First-principles data

GaInCr8 (P4/m) (m/n superlattice, m = 1, n = 1) was studied in r2SCAN (remark: not the ground state; doubtful), where its density equals 8.072 g/cm³, its mean distance to the nearest neighbour equals 2.417 Å, its lattice constant a equals 6.514 Å, its lattice constant c equals 2.911 Å, its mean distance from Ga to its 14 nearest neighbours equals 2.667 Å and its mean distance from In to its 14 nearest neighbours equals 2.775 Å.

Within optB88-vdW, SnY2Ge (Amm2) (m/n superlattice, m = 1, n = 1) is found to have a density of states within about 0.4 eV of the Fermi level of 0.551 states/eV per atom.

Within LDA, AgPN2 (I-42d) (remark: doubtful: it includes the strain energy of another functional's geometry) is found to have a formation energy of -0.46 eV per atom.

tetragonal scheelite VBiO4 was studied in LDA+U, where its volume equals 12.4 Å³ per atom. As measured, VBiO4 (Pbcn) has a volume of 13.51 Å³/atom (diffraction).

Within PBEsol, Pt2Rh (I4/mmm) is found to have a density of states within about 0.4 eV of the Fermi level of 1.619 states/eV per atom.

BaCoRhAsP (C222) (2 + 2 superlattice) was studied in r2SCAN, where its density of states within about 0.4 eV of the Fermi level equals 0.738 states/eV per atom.

Cu3YAsP (P3m1) (m/n superlattice, m = 1, n = 1) was studied in HSE06, where its density of states within about 0.4 eV of the Fermi level equals 0.048 states/eV per atom.

Within r2SCAN, A15 AuTa3 is found to have a lattice constant a of 5.209 Å, a density of 17.39 g/cm³, a mean distance to the nearest neighbour of 2.681 Å and a mean distance from Ta to its 14 nearest neighbours of 3.027 Å. Experimentally, it has a = 5.222 Å (Cr3Si type).

Within PET-MAD-S 1.6 (machine-learned potential), GaHf2 (I4/mcm) is found to have a formation energy of -0.48 eV per atom.

Sn2ZnMgSb4 (I-4) (m/n superlattice, m = 3, n = 3) was studied in r2SCAN, where its formation energy equals -0.15 eV per atom.

HoOH (F-43m) was studied in PBE0, where its net magnetic moment equals 1.33 μB per atom.

La4MgAgPb2 (P4/mmm) (1 + 1 superlattice) was studied in revTPSS, where its density of states within about 0.4 eV of the Fermi level equals 0.864 states/eV per atom.

Within SevenNet-0 (machine-learned potential), MnZnMo2O8 (P2) (1 + 1 superlattice) is found to have an elastic Debye temperature of 333.6 K.

In2Se (R-3m) was studied in HISS, where its calculated band gap equals 0.00 eV.

Within PBEsol+D3, an atomically thin sheet of Po2Bi2S (2L, parallel, top-layer Po over bottom-layer Bi) is found to have a binding energy of the two layers of 0.513 J/m².

W3Mo (Immm) was studied in PET-OMat-S (machine-learned potential), where its formation energy equals -0.01 eV per atom.

RhPtCa2Si2 (P-4m2) (m/n superlattice, m = 1, n = 1) was studied in rVV10, where its density of states within about 0.4 eV of the Fermi level equals 0.572 states/eV per atom.

Ni2Rh4Sc2BC (P4/mmm) (m/n superlattice, m = 2, n = 2) was studied in vdW-DF, where its calculated band gap equals 0.00 eV.

Within r2SCAN, stannite CdCu2GeSe4 (I-42m) is found to have a volume of 23.1 Å³ per atom.

Cr2V2NbTa (Imm2) (m/n superlattice, m = 1, n = 1) was studied in WC (remark: doubtful: it includes the strain energy of another functional's geometry), where its formation energy equals -0.13 eV per atom.

AuCuSc4Hf2 (Pmmm) (m/n superlattice, m = 2, n = 2) was studied in r2SCAN, where its calculated band gap equals 0.00 eV.

FeCo4 (R-3m) was studied in PBEsol, where its density of states within about 0.4 eV of the Fermi level equals 1.187 states/eV per atom, its spin polarisation near the Fermi level equals -44.99 % and its largest spin moment on one atom equals 2.355 μB.

GaRhMo6 (Pm-3) was studied in AM05 (remark: doubtful: it includes the strain energy of another functional's geometry), where its formation energy equals -0.09 eV per atom.

Within r2SCAN, GaYCO (P63mc) is found to have a formation energy of -1.57 eV per atom.

2H-GaAgO2 was studied in r2SCAN, where its volume equals 12.0 Å³ per atom. Measurements on GaAgO2 (Pna21) find a volume of 13.59 Å³/atom (293 K, diffraction).

VRh3 (Pm-3m) was studied in PBEsol, where its volume equals 13.2 Å³ per atom. Measurements on VRh3 (Pm-3m) find a volume of 13.55 Å³/atom (diffraction).

Within r2SCAN, Ca3Ba3S5 (C2/m) (m/n superlattice, m = 2, n = 2) is found to have a formation energy of -2.13 eV per atom.

Pt2Co (I4/mmm) was studied in PET-OMat-S (machine-learned potential), where its volume equals 14.2 Å³ per atom.

Sn2Au3Ag3 (Pmm2) (m/n superlattice, m = 1, n = 1) was studied in PBEsol, where its formation energy equals -0.06 eV per atom.

Au5Ag5Pt2 (Pmma) (m/n superlattice, m = 2, n = 2) was studied in LDA, where its density of states within about 0.4 eV of the Fermi level equals 0.383 states/eV per atom.

SnGaIr2 (P-6m2) was studied in r2SCAN, where its density equals 13.29 g/cm³, its mean distance to the nearest neighbour equals 2.597 Å, its lattice constant a equals 3.811 Å, its lattice constant c equals 5.687 Å and its mean distance from Ga to its 6 nearest neighbours equals 2.573 Å.

WNi4CoFe2 (P4/mmm) (m/n superlattice, m = 1, n = 1) was studied in PBEsol, where its net magnetic moment equals 0.79 μB per atom.